First-principles data

1. YSc2N3 [Cmcm], (001) surface, 11.7 Å film: BLYP electron affinity 2.8 eV
2. AlGa3Te2SeS [P3m1]: HSEsol (remark: doubtful: it includes the strain energy of another functional's geometry) E_mix (ref. Ga₄Te₂SeS and Al₄Te₂SeS, both P3m1) 14.71 meV atom⁻¹
3. LaB₆ [#221], (111) surface plane, 11.9 Å film: GGA-PBEsol work function Φ 4.1 eV; vs measured: work function 2.8 eV (single crystal, (111) face, 300 K, field-emission retarding potential)
4. Nb₂Se₃Te [#156], neutral selenium vacancy (VSe) (site 1 of 3), under +1% of biaxial strain in the (0001) plane, 24-atom cell: PBE+D3(BJ) average outward breathing displacement of the defect's nearest neighbours 0.200 Å, maximum atomic displacement in the host lattice 0.476 Å
5. rocksalt CdSe, (001) surface plane, 8.6 Å film: GGA-PBE average distance from each atom to its closest neighbor 2.819 Å, film thickness t from the outermost nuclear positions 5.817 Å, separation of the closest pair of atoms 2.765 Å
6. TiSi2-type TiGe₂, (010) surface plane, 10.8 Å film: WC DOS near EF (about ±0.2 eV) 0.530 states/eV per atom
7. Mg₂CdO₃ [#71]: GGA-PBEsol lattice constant a 3.088 Å, unit-cell parameter b 4.445 Å, lattice parameter c 9.386 Å, density ρ 5.387 g/cm^3, average distance from each atom to its closest neighbor 2.117 Å, separation of the closest pair of atoms 2.068 Å
8. AlGa₇P₇Sb [#8]: GFN1-xTB (tight binding) atomic volume 23 A^3/atom
9. CoCrS₂Br₂ [#25], 2D slab, 2 layers: rVV10 energy of cleavage 0.4 J m-2
10. SiGe2N4 [I-42d], neutral N interstitial, 28-atom cell, from the pure elements: PET-OMat-S (machine-learned potential) E_form 4.2 eV
11. MnP-type PdSi [Pnma], (010) surface, 6.9 Å film: GGA-PBE work function Φ 4.6 eV
12. GaAl₂As₃ [#44], (100) surface plane, 6.0 Å film: GGA-PBE (remark: doubtful: it includes the strain energy of another functional's geometry) surface energy σ 0.7 J m-2
13. Nb₃In [#223]: PW91 DOS near EF (about ±0.4 eV) 1.360 states/eV per atom
14. TaSiAs [#129], (100) surface plane, 8.7 Å film: GGA-PBEsol average distance from each atom to its closest neighbor 2.565 Å, film thickness t from the outermost nuclear positions 7.012 Å, separation of the closest pair of atoms 2.453 Å
15. GeSi₂N₄ [#11], (010) surface plane, 4.4 Å film: DFT-LDA ionisation energy 6.3 eV
16. CoZn [#191]: GGA-PBE theoretical VBM–CBM gap 0.0 eV
17. TaNb2C3 [P-3m1], Ti substituting for Nb, 1 in 8: GGA-PBE lattice constant a 3.160 Å, lattice parameter c 7.734 Å, average of the 6 shortest interatomic distances from the doping site 2.217 Å, ΔV_atom/V_atom -0.708 %
18. Sn₂AsBr [#31], 2D slab, 1 layer: GGA-PBE electron affinity 4.7 eV
19. B1 LaS, (001) surface plane, 8.7 Å film: GGA-PBEsol work function Φ 2.3 eV; vs measured: LaS (phase not stated): work function 3.73 eV (1500 K, thermionic emission)
20. Si2N2O [Cmc21], neutral Cu interstitial, 30-atom cell: r²SCAN theoretical largest Eg near the Fermi energy 1.875 eV, theoretical energy of the lowest unoccupied state relative to the highest occupied state 0.418 eV
21. InGa₃Al₂As₂N₄ [#8]: SevenNet-0 (machine-learned potential) bulk elastic modulus 80 GPa
22. MnP-type NiSi [#62], (110) surface plane, 8.4 Å film: GGA-PBEsol DOS near EF (about ±0.2 eV) 0.382 states/eV per atom
23. InN [#216], (110) surface plane, 8.9 Å film: HSEsol electron affinity 4.9 eV; vs measured: InN (P63mc): electron affinity 5.8 eV
24. Ag₃AsO₄ [#218]: r²SCAN lattice constant a 6.144 Å; vs measured: a = 6.132 Å (H2_1, 90 K, diffraction)